a B2 ScRu(110) slab (13.4 Å slab) was studied in LDA (VWN), where its theoretical energy gap equals 0.00 eV.
A neutral Ru monovacancy in RuCuAl₄ in No. 166 (24-atom host supercell) was studied in LDA, where its density of states within about 0.4 eV of the Fermi energy equals 0.384 states/eV per atom.
Al4P3As in Amm2 was studied in LDA, where its theoretical largest gap near EF equals 1.213 eV and its theoretical energy of the lowest unoccupied state relative to the highest occupied state equals 1.213 eV.
ordered MgS₀.₇₅Te₀.₁₂₅Se₀.₁₂₅ in No. 6 was studied in PBE0@PBE, where its theoretical energy gap equals 3.63 eV.
diarsenic trisulfide in No. 14 was studied in HSE06, where its theoretical energy gap equals 2.37 eV. When it is measured, the band gap is 2.5 eV (monoclinic).
a HfMoAs₄(010) slab in No. 8 (5.0 Å slab) was studied in optB88-vdW, where its WF equals 4.39 eV.
Within PBEsol+D3(BJ), a MgBe₃O₄(010) slab in No. 8 (5.7 Å slab) is found to have an ionization potential of 6.15 eV.
Within LDA, Cu2SSe in P3m1 is found to have a density of states within about 0.4 eV of the Fermi energy of 0.321 states/eV per atom.
Within PET-OMat-S (machine-learned potential), Ti₈CN₃ in No. 65 is found to have a lowest optical phonon frequency at Γ (imaginary shown as negative) of 161.5 cm-1.
Al₃B₅N₈ in No. 8 was studied in r2SCAN, where its lattice constant a equals 18.21 Å, its b equals 2.767 Å and its c-axis length equals 4.819 Å.
Within WC, Ge substituting for Ga in InGaAs2 in P3m1 (under -1.5% of biaxial strain in the (0001) plane, 1 in 9) (remark: doubtful: it includes the strain energy of another functional's geometry) is found to have a ΔE_sub of 1.04 eV.
Within LDA, D019 Ti₃Ga is found to have a theoretical energy of the lowest unoccupied state relative to the highest occupied state of 0.000 eV.
YScPb in No. 139 was studied in rev-vdW-DF2, where its density of states within about 0.2 eV of the Fermi energy equals 1.313 states/eV per atom.
a zinc telluride(110) slab (8.7 Å slab) was studied in PBE, where its ionization potential equals 5.23 eV. In the lab, it shows an ionisation energy of 5.76 eV ((110) face).
Within rVV10, a two-dimensional structure of TaMo₃Se₈ in No. 8 (number of layers: 1) is found to have an energy of cleavage of 0.49 J/m².
ordered Hf₀.₅Zr₀.₅C in No. 166 was studied in LDA, where its theoretical energy gap equals 0.00 eV.